Crystal	Symmetry	Case	Theory	Remark	Result	experiment
InAl$_3$O$_6$	#146	neutral $\mathrm{V_{O}}$ (4-fold site), vs. pure elements, 40 atoms/cell	PBE+D4	doubtful: it includes the strain energy of another functional's geometry	formation energy 4.67 eV	-
rocksalt calcium oxide(110)	-	6.8 Å thick layer	PBE	-	surface energy 1.40 J/m2	CaO (Fm-3m): mean surface energy 1.3 J/m²
rhodium triantimonide	#204	-	PET-OMat-S+D3(BJ) (machine-learned potential)	-	volume 24.8 Å³/atom	volume 24.59 Å³/atom (diffraction)
Bi$_4$Sb$_2$Te$_9$	-	2D sheet	PBEsol	-	ionization potential 5.16 eV	-
As$_3$SbSe$_3$Te$_3$	-	2D sheet	PBEsol	doubtful	ionization potential 5.38 eV	-
PbTiCl6	R3	-	LDA	-	volume 24.8 Å³/atom	-
Zn$_4$TeSe$_3$	#215	neutral $\mathrm{Se_{Te}}$, vs. pure elements, 32 atoms/cell	r²SCAN	-	formation energy -0.68 eV	-
WTiMoS$_6$	#156	-	r²SCAN+D3(BJ)	-	formation energy -1.14 eV/atom	-
CdSn$_5$O$_6$	#6	2D sheet, 1-layer	PBE+D3(BJ)	-	calculated smallest direct gap 1.573 eV	-
Ni$_2$In$_3$	-	thin (0001)-oriented layer, approximately 10 Å thick, with Ge on the outermost In sites	LDA	-	mean distance to the nearest neighbour 2.503 Å; height between the outermost atoms 8.340 Å; distance from a replaced site to the nearest atom of the rest of the film 2.383 Å	-
SnSeS	#74	neutral $\mathrm{S_{Se}}$, vs. pure elements, 24 atoms/cell	r²SCAN	-	formation energy -0.10 eV	-
HfZrNbN$_3$	#107	-	PBEsol	-	density of states within about 0.4 eV of the Fermi level 0.347 states/eV per atom	-